{"formula": "beta-MoNi4", "xc": "PET-OMat-S (machine-learned potential)", "volume [Å³/atom]": 11.6, "expt.": "volume 11.66 Å³/atom (diffraction)"}
{"formula": "rhombohedral ZnSnN2 (zinc tin nitride)", "sg": "R3m", "xc": "PBEsol", "volume [Å³/atom]": 13.5}
{"formula": "Y2AlSi2", "sg": "Immm", "xc": "r2SCAN", "volume [Å³/atom]": 20.3, "expt.": "volume 20.17 Å³/atom (diffraction)"}
{"formula": "tetragonal Hf2ZrTiO8", "sg": "P-42m", "case": "-3% uniaxial deformation along [110]", "xc": "MACE-MPA-0 (machine-learned potential)", "volume [Å³/atom]": 11.1}
{"formula": "orthorhombic GaAl3As3Sb", "sg": "Ima2", "xc": "GFN1-xTB (tight binding)", "volume [Å³/atom]": 23.2}
{"formula": "tetragonal germanium dioxide", "case": "biaxially strained by -1% in the (001) plane", "xc": "CHGNet 0.3.0 (machine-learned potential)", "volume [Å³/atom]": 9.6, "expt.": "unstrained GeO2 (P42/mnm): volume 9.22 Å³/atom (diffraction)"}
{"formula": "monoclinic Sc2Ta2Al3GaSi4", "sg": "C2", "case": "biaxially strained by -3% in the (001) plane", "xc": "PET-OMat-S (machine-learned potential)", "volume [Å³/atom]": 15.8}
{"formula": "Pt5SnPb", "sg": "P4/mmm", "xc": "PBE", "volume [Å³/atom]": 18.6}
{"formula": "Sn3GeO8", "sg": "C2/m", "case": "-3% uniaxial strain along [100]", "xc": "MACE-MPA-0 (machine-learned potential)", "volume [Å³/atom]": 11.7}
{"formula": "rhombohedral Rb4CdAsP", "sg": "R3m", "xc": "r²SCAN+D3(BJ)", "volume [Å³/atom]": 40.8}
{"formula": "tetragonal Sr2TiSnO6", "sg": "P4/m", "case": "biaxially strained by -2.25% in the (110) plane", "xc": "PBE", "volume [Å³/atom]": 12.6}
{"formula": "hexagonal Ru5Ni", "sg": "P-6m2", "xc": "SevenNet-0 (machine-learned potential)", "volume [Å³/atom]": 13.3}
{"formula": "LaLuF6", "sg": "P2/m", "case": "+0.8% uniaxial strain along [010]", "xc": "SevenNet-l3i5 (machine-learned potential)", "volume [Å³/atom]": 16.0}
{"formula": "Al2ScInN4", "sg": "P2/m", "case": "+1.6% uniaxial strain along [001]", "xc": "r2SCAN", "volume [Å³/atom]": 10.2}
{"formula": "BiScO3", "sg": "R3c", "xc": "PET-OMat-S (machine-learned potential)", "volume [Å³/atom]": 14.1, "expt.": "BiScO3 (C2): volume 13.73 Å³/atom (diffraction)"}
{"formula": "half-Heusler TbNiSb", "xc": "PBEsol", "volume [Å³/atom]": 20.6, "expt.": "volume 21.11 Å³/atom (diffraction)"}